Formula, Space group, Method, Result, experimental value
RhGe4, P3121, HSE06 hybrid DFT, heat of formation -0.24 eV atom⁻¹, -
BaSrNb4O12, #10, N12-SX, computed VBM–CBM gap 4.33 eV, "Sr0.5Ba0.5Nb2O6 (tetragonal tungsten bronze, P4bm): band gap = 3.26 eV (ceramic, spectroscopic ellipsometry)"